First-principles data

Calculations on AuRa₂P in Fm3̄m with DFT-HSE06 yield a calculated least direct gap of 1.27 eV.

Calculations on CuGe₂BP₄ in I4̄2m with HSE06+D3 yield an energy of formation of -0.18 eV per atom.

With DFT-r2SCAN, we obtain for AlSi₂ON₃ in P6₃/m an electronic permittivity by r2SCAN of 3.65.

With r2SCAN+rVV10, we obtain for AuMn₃TlTe₄ in Ima2 a shear modulus of 8 GPa and a Young's modulus of 21 GPa.

Calculations on the (111) SnAu₂Li surface in Fm3̄m with DFT-r2SCAN (remark: perhaps lowered by a distortion) yield a surface energy of 0.55 J/m².

Calculations on GaS in R3m with HSE06+D3 yield a calculated band gap of 2.18 eV. Experimentally, GaS (3-layer polytype, R3m) has a band gap of 2.53 eV (nanostructure, optical).

With DFT-HSE06, we obtain for SbAs in Pnma a calculated least direct gap of 0.46 eV.

With r2SCAN+rVV10, we obtain for the (100) AgTlTe surface in Pnma a surface energy of 0.39 J/m².

With r2SCAN+rVV10, we obtain for NaGe₃P₃ in Pmc2₁ (temperature: 300) a lattice thermal conductivity in its best direction at 300 K by the Boltzmann equation in r2SCAN of 9.09 W/(m K), a mean lattice thermal conductivity with one isotope of each element at 300 K by the Boltzmann equation in r2SCAN of 4.04 W/(m K), a share of the heat-carrying phonons' scattering that is by four-phonon collisions at 300 K by the Boltzmann equation in r2SCAN of 11.6 %, a free path beyond which half of the heat is carried at 300 K by the Boltzmann equation in r2SCAN of 27.6 nm, a lattice thermal conductivity along a at 300 K by the Boltzmann equation in r2SCAN of 9.09 W/(m K) and a lattice thermal conductivity along b at 300 K by the Boltzmann equation in r2SCAN of 0.81 W/(m K).

With DFT-r2SCAN, we obtain for OsMo₄Ta₃Hf₄ in Amm2 a shear modulus of 77 GPa and a Young's modulus of 205 GPa.

With DFT-PBEsol, we obtain for Hg₂Au₂ThRa₅ in P4/mmm a shear modulus of 11 GPa and a Young's modulus of 29 GPa.

Calculations on Ir₂B in P6₃/mmc with r2SCAN, intrinsic part, bands filled at 300 K yield a spin Hall conductivity in r2SCAN of 81 ħ/e S/cm and a spin Hall conductivity in r2SCAN with the spin along its own flow of 369 ħ/e S/cm.